{"compound": "wolframite-type ferric vanadate", "space_group": "#13", "measured": "bulk modulus 174 GPa (high-pressure powder XRD)", "method": "SevenNet-l3i5 (machine-learned potential)", "bulk modulus [GPa]": 168}
{"compound": "Cu2Pt", "space_group": "#164", "method": "PET-OMat-S (machine-learned potential)", "bulk modulus [GPa]": 176}
{"compound": "MoIrNi", "space_group": "P21/m", "method": "HSE06", "bulk modulus [GPa]": 305}
{"compound": "Cu4Ga2HfSc", "space_group": "#123", "method": "MACE-MPA-0 (machine-learned potential)", "bulk modulus [GPa]": 97}
{"compound": "O6RuSrTe", "space_group": "#149", "method": "r²SCAN", "bulk modulus [GPa]": 104}
{"compound": "AlCr4Mo", "space_group": "#216", "method": "HSE06", "bulk modulus [GPa]": 256}
{"compound": "Ba2S6SnTi", "space_group": "#99", "method": "SevenNet-0 (machine-learned potential)", "remark": "doubtful: it relaxed to a cell whose proportions differ from the given one's by over 8%", "bulk modulus [GPa]": 38}
{"compound": "LuInO3", "space_group": "R3c", "system": "on the lattice of LuBiO3", "method": "HSE06", "bulk modulus [GPa]": 53}